RhB (P63/mmc), (10-11) surface by DFT (r2SCAN) -> work function φ 5.24 eV
Sr2SiO4 (Pnma) by an estimate of Ce³⁺'s light (r2SCAN+U ΔSCF and a learned potential's force constants) -> predicted Stokes shift ΔS of the Ce³⁺ activator 0.49 eV, estimated spectral width of each of the two luminescence bands of trivalent cerium at 300 K 289 meV
GeNiPt (No. 129) by DFT (r2SCAN) -> shear elastic modulus 44 GPa, modulus of elasticity in tension 124 GPa
CaMnSi (No. 129) by r2SCAN+rVV10 -> volume per atom 20.5 Å3/atom; vs experiment: volume 20.82 Å³/atom (diffraction)
BrCs2Cu3O2 (No. 164), (01-14) surface plane by r2SCAN+rVV10 -> surface energy γ 0.54 J/m^2
CdGeHgP4Si (No. 82) by DFT (r2SCAN) -> mass per unit volume 5.12 g cm⁻³, E_coh per atom 3.10 eV per atom
Ba4AgTa3O12 (Im-3m) by DFT (r2SCAN) -> magnetization M 0.00 μB per atom
Cs2Se2Zn (No. 139), (114) surface plane by r2SCAN+rVV10 (remark: perhaps lowered by a distortion) -> surface energy γ 0.23 J/m^2
HfRe4Y (No. 186), (20-21) surface plane by DFT (r2SCAN) -> surface energy γ 2.75 J/m^2
CsHfN4Re (No. 33), (100) surface plane by r2SCAN+rVV10 -> ionisation energy 4.69 eV
GaINa2O6 (No. 14) by DD-r2SCANH with spin-orbit coupling -> excess of the smallest direct bandgap over the fundamental bandgap at the DD-r2SCANH level 0.00 eV
HgGa2O4 (Pnma), (101) surface by DFT (r2SCAN) -> surface energy γ 0.95 J/m^2